Formula & Space group & experiment & Functional & Remark & net spin moment [μB/atom] \\
\hline
CrSnO₄B & Pnma & - & r2SCAN meta-GGA & - & 0.00 \\
TlBaO2I & Cmcm & - & HSE06 hybrid DFT & - & 0.00 \\
Pd₂NiF₆ & P4₂/mnm & - & r2SCAN+U & - & 0.00 \\
ZnNi₃ & Pm-3m & - & DFT (PBE) & - & 0.32 \\
Hg₂Li₂K₄S₅ & Imm2 & - & r2SCAN+rVV10 & - & 0.00 \\
TcRuI₆ & R3 & - & r2SCAN+rVV10 & - & 0.00 \\
Zr₅Ga₂N₃ & R-3m & - & DFT (PBE) & - & 0.00 \\
TlNO₃ & R3m & - & HSE06 hybrid DFT & - & 0.00 \\
Mn₆KO₁₂ & P-1 & - & r2SCAN+U & the magnetic order is undecided & 0.68 \\
PtYb₂S₄ & Cmmm & - & r2SCAN meta-GGA & the magnetic order is undecided & 0.00 \\
Li₂S₂ & I4/mcm & - & r2SCANh & - & 0.00 \\
CrAgSe₂ & Fd-3m & CrAgSe2 (hexagonal delafossite-type, polar R3m): saturation moment per atom = 0.7 μB (single crystal, in a saturating field, pulsed-field magnetization) & r2SCAN meta-GGA & - & 0.75 \\
EuCs₃Br₃Cl₂ & Pc & - & DFT (PBE) & - & 0.78 \\
LaSeBr & P4/nmm & - & r2SCAN+rVV10 & - & 0.00 \\
ReVBr₂Cl₄ & C2/m & - & r2SCAN+U & - & 0.00 \\
PtMoSi & Pnma & - & r2SCAN meta-GGA & - & 0.00 \\